Measurements on KS (P-62m) find a = 8.49, c = 5.84 Å (Na2O2 type, X-ray diffraction) and a density of 1.89 g/cm³ (Na2O2 type, sample heated to 320 C under N2). With PBE, we obtain for KS (space group P-62m) a lattice constant a of 8.583 Å, a lattice parameter c of 5.924 Å, a crystallographic density Dx of 1.876 g cm⁻³, an average nearest-neighbor distance ⟨dNN⟩ of 2.675 Å and a mean nearest-neighbour distance of S of 2.141 Å.
With PBE, we obtain for In2Ni3Sb2 (space group No. 12) a lattice constant a of 12.23 Å, a unit-cell edge length b of 4.116 Å, a lattice parameter c of 5.420 Å, a crystallographic density Dx of 8.345 g cm⁻³, an average nearest-neighbor distance ⟨dNN⟩ of 2.630 Å and a ∠(a, c) of the conventional cell of 108.7 deg.
With PBE, we obtain for the point defect Ag_Zn (site 1 of 2) in 4H-zinc sulfide (space group No. 186) (1 in 16) a lattice constant a of 3.851 Å, a lattice parameter c of 12.69 Å, an average nearest-neighbor distance at the 4-coordinate dopant site of 2.478 Å and a relative change in mean atomic volume of 0.896 %.
Experiment gives ZnGa2O4 (Fd-3m) a = 8.323 Å (spinel). With PBEsol, we obtain for zinc gallate spinel a lattice constant a of 8.340 Å.
In experiments on SnCo2V (Fm-3m), a = 5.98 Å. Calculations on full-Heusler SnCo2V with PBE yield a lattice constant a of 6.018 Å, a crystallographic density Dx of 8.762 g cm⁻³, an average nearest-neighbor distance ⟨dNN⟩ of 2.606 Å and a minimum interatomic distance of 2.606 Å.
Calculations on MoSnS4 (space group No. 187) (under +2.4% of biaxial strain in the (0001) plane) with rev-vdW-DF2 yield a lattice constant a of 3.467 Å and a lattice parameter c of 11.95 Å.
With LDA, we obtain for a (10-10) film of Ru (about 9 Å thick) a lattice constant a of 2.676 Å, a unit-cell edge length b of 4.220 Å, an average nearest-neighbor distance ⟨dNN⟩ of 2.584 Å and a distance between the outermost atomic planes of 7.505 Å.
With PBEsol, we obtain for titanium orthosilicate (space group No. 216) a lattice constant a of 7.902 Å.